Calculated properties

Q: What does DFT-r2SCAN give for BaFeC2O6 (R-3c)?
A: The largest spin moment on one atom is 3.670 μB.

Q: What does DFT (LDA) give for Hf5Si3 (P63/mcm) (in the Ti5Si3 lattice)?
A: The mean distance to the nearest neighbour is 2.534 Å and the mean distance from the Hf site to its first shell of neighbours is 2.604 Å.

Task: estimate the MACE-MPA-0 (machine-learned potential) result for Al2InGa3Sb6 (P31m) (-1.2% (0001) biaxial strain).
Answer: volume 30 Å³/atom

Q: What does rev-vdW-DF2 give for FeCl2 (R-3m)?
A: The density of states within about 0.2 eV of the Fermi level is 0.811 states/eV per atom, the mean Fermi velocity is 1.493 10⁵ m/s, the spin polarisation near the Fermi level is -100 % and the largest spin moment on one atom is 3.499 μB.
In experiments on it, the ordered moment is 4.4 μB (hexagonal, for Fe, neutron diffraction).

Task: estimate the HSE06@PBE result for Bi2O3 (Fd-3m).
Answer: theoretical smallest direct gap 4.067 eV
In experiments on Bi2O3 (β, tetragonal, P-421c), the band gap is 2.58 eV.

Q: What does WC give for a freestanding sheet of MoTe2 (+1.6% equibiaxial in-plane strain)?
A: The theoretical band gap is 0.0 eV.

Task: estimate the DFT-PBEsol result for Fe2CoNi (P4/mmm).
Answer: density 8.817 g/cm³, mean distance to the nearest neighbour 2.463 Å, lattice constant a 3.563 Å, lattice constant c 3.403 Å and mean distance from the Ni site to its 12 nearest neighbours 2.482 Å

Q: What does GFN1-xTB (tight binding) give for In2PAs (P-4m2) (+1.5% uniaxial strain along [001])?
A: The energy relative to the unstrained cell is 0.753 meV/atom and the uniaxial stress, positive in tension is 0.572 GPa.

Task: estimate the DFT-PBE result for Ga6N5P (Cm) (+2% (001) biaxial strain).
Answer: longest distance from N to its first shell of neighbours 2.074 Å and strain normal to the (001) plane -1.402 %

Q: What does DFT-PBEsol give for alpha-TiO?
A: The shortest distance from Ti to another atom is 1.971 Å.

Task: estimate the DFT-PBEsol result for LiCaP (P-62m) (+2% biaxial strain in the (0001) plane, other dimensions held).
Answer: mean electron effective mass 0.36 m_e

Q: What does DFT-PBEsol give for ordered Mg0.5Cd0.5Ag (Fm-3m)?
A: The density of states within about 0.2 eV of the Fermi level is 0.273 states/eV per atom and the mean Fermi velocity is 13.53 10⁵ m/s.

Task: estimate the SCAN result for SnHf3O8 (P3m1).
Answer: hole mass (harmonic mean over directions) 1.742 m_e

Task: estimate the revPBE+D3(BJ) result for SiS2 (P21/c) (+1.5% (100) biaxial strain, out-of-plane dimension fixed).
Answer: energy relative to the unstrained cell 2.671 meV/atom and mean in-plane stress, positive in tension 1.284 GPa

Task: estimate the DFT-PBEsol result for Fe2Pd (P-3m1) (on the lattice of Fe2Ni).
Answer: density of states within about 0.2 eV of the Fermi level 1.311 states/eV per atom, mean Fermi velocity 3.310 10⁵ m/s, spin polarisation near the Fermi level 19.65 % and largest spin moment on one atom 0.560 μB

Task: estimate the PBE+D3(BJ)+SOC result for ordered In0.75Al0.25Sb (Pmm2) (remark: doubtful: the gap is so narrow that the bands may be crossed or inverted).
Answer: theoretical band gap 0.1 eV

Q: What does MACE-MPA-0 (machine-learned potential) give for ScCuTi2O6 (I-42m)?
A: The lowest optical phonon at the zone centre (negative if imaginary) is -256.4 cm⁻¹.

Q: What does DFT-PBEsol give for marcasite-type FeSe2 (Pnnm)?
A: The formation energy is -0.5 eV/atom.
Experiment gives it a formation enthalpy of -108.7 kJ/mol (powder, 298.15 K, assessed thermochemical data).

Q: What does DFT-PBEsol give for HfZr3WC5 (R3m)?
A: The formation energy is -0.8 eV/atom.

Q: What does DFT-r2SCAN give for Pd3Nb2Se8 (Pbam) (-2% (001) biaxial strain)?
A: The mean electron effective mass is 0.53 m_e.

Task: estimate the DFT-PBE result for Co4NiSi10 (C2/m) (remark: without LO-TO splitting).
Answer: highest zone-center phonon frequency 385 cm-1

Task: estimate the Tersoff (force field) result for SiO2 (P6322).
Answer: lowest optical phonon at the zone centre (negative if imaginary) -186.8 cm⁻¹

Task: estimate the DFT-r2SCAN result for ZrTa2Si6 (C222) (-0.8% (010) biaxial strain).
Answer: volume 15 Å³/atom

Q: What does r²SCAN+D3(BJ) give for Bi2Te (P4/nmm)?
A: The density of states within about 0.2 eV of the Fermi level is 0.551 states/eV per atom.

Q: What does PBE+D3(BJ) give for beta-CuSe (+0.75% [001] uniaxial strain)?
A: The density of states within about 0.4 eV of the Fermi level is 0.350 states/eV per atom.

Task: estimate the DFT-PBE result for ordered Sn0.2Si0.8C (R3m).
Answer: mean electron effective mass 0.37 m_e

Q: What does DFT-PBE give for Sn2STe (Pm) (+1.5% biaxial strain in the (010) plane)?
A: The volume is 32 Å³/atom.

Task: estimate the DFT-PBE result for Y2O3 (R-3c) (-1.5% biaxial strain in the (0001) plane).
Answer: lattice constant a 5.717 Å, lattice constant c 15.42 Å, density 5.154 g/cm³, mean distance to the nearest neighbour 2.225 Å, shortest distance from O to its first shell of neighbours 2.225 Å and longest distance from O to its first shell of neighbours 2.358 Å
When unstrained Y2O3 (cubic, Ia-3) is measured, the density is 5.03 g/cm³ (theoretical density).

Task: estimate the DFT-r2SCAN result for CuFeV4O12 (P-1) (remark: doubtful: it includes the strain energy of another functional's geometry).
Answer: formation energy -2.2 eV/atom

Task: estimate the DFT-PBE result for Mo6Ni11C5 (C2/m).
Answer: formation energy 0.0 eV/atom

Q: What does DFT-PBE give for IrNi3Si8 (R-3m) (-2.4% biaxial strain in the (0001) plane)?
A: The volume is 14 Å³/atom.

Q: What does WC give for scheelite-type NaReO4?
A: The mean electron effective mass is 2.98 m_e.